TiSnS4, freestanding sheet / DFT (PBEsol) / electron work function: 6.27 eV
PbSrHfTiO6 (Pmm2) / SevenNet-l3i5 (machine-learned potential) / average volume per atom: 13.6 Å³/atom
cubic CaMoO3, on the lattice of SrMoO3 / DFT (PBE) / DOS within ~0.2 eV of EF: 0.366 states/eV per atom
CuCo3 (P-6m2) / MEAM (force field) / average volume per atom: 11.3 Å³/atom
Cs2CuYCl6 (Fm-3m) / PBE+U / calculated energy gap: 3.59 eV
ZrSe2 (P-3m1) / DFT-LDA (remark: without LO-TO splitting) / highest optical phonon frequency at Γ: 251 1/cm
Hf2ZrTiO8 (P-42m), +1.5% biaxial strain in the (001) plane, other dimensions held / PET-OMat-S (machine-learned potential) (remark: without LO-TO splitting) / highest optical phonon frequency at Γ: 706 1/cm
Ge5SiN8 (Pm), at 5 GPa / HSE06@PBE / calculated lowest direct band-gap energy E_dir: 3.869 eV
CdZnSeTe (P3m1) / DFT (PBE) (remark: doubtful: the gap is so narrow that the bands may be crossed or inverted) / calculated energy gap: 0.11 eV
TaSi5C6 (Pm) / GFN1-xTB (tight binding) / compression modulus: 189 GPa
cubic BN, at 3 GPa / GFN1-xTB (tight binding) / effective mass of electrons: 0.90 m0
W2AlN3 (Immm), at 4 GPa / DFT (PBEsol) / calculated energy gap: 0.00 eV
InAlN2 (P3m1), +1% biaxial strain in the (0001) plane / PET-OMAD-S (machine-learned potential) / strain energy per atom: 2.594 meV per atom / mean biaxial stress (tension positive): 3.128 GPa
Cu2Mn5Si4O14 (P-1) / r2SCAN meta-GGA / calculated E_CBM − E_VBM over the mesh k-points only (may exceed the true Eg, taken as 0 if below 0.1 eV): 1.70 eV
ZrNb3C4 (R-3m) / DFT (PBEsol) / formation energy: -0.72 eV/atom
TiMo2Si6 (C222) / PET-OMAD-S (machine-learned potential) / average volume per atom: 13.4 Å³/atom
BiSb3Se3Te3 (R3m) / rev-vdW-DF2 / average volume per atom: 30.3 Å³/atom
wurtzite CuCl, +1% biaxial strain in the (0001) plane / DFT (PBE) / average volume per atom: 20.3 Å³/atom; vs measured: unstrained CuCl (P63mc): volume = 21.25 Å³/atom (diffraction)
CdZn3S4 (P3m1), +1% biaxial strain in the (0001) plane / DFT (PBEsol) / effective mass of electrons: 0.15 m0
BaMnSO2 (P4/mmm) / DFT (PBE) / maximum local spin moment: 2.697 Bohr magnetons
Ga5AlSb6 (Cm) / SevenNet-0 (machine-learned potential) / average volume per atom: 30.1 Å³/atom
Ge2Y2Te5 (P-3m1), -1.5% biaxial strain in the (0001) plane / rVV10 (remark: without LO-TO splitting) / highest optical phonon frequency at Γ: 188 1/cm
VOs2Al (Fm-3m) / DFT-LDA / formation energy: -0.46 eV/atom
YOCl, freestanding sheet / DFT (PBE) / E_vac − E_CBM: 2.54 eV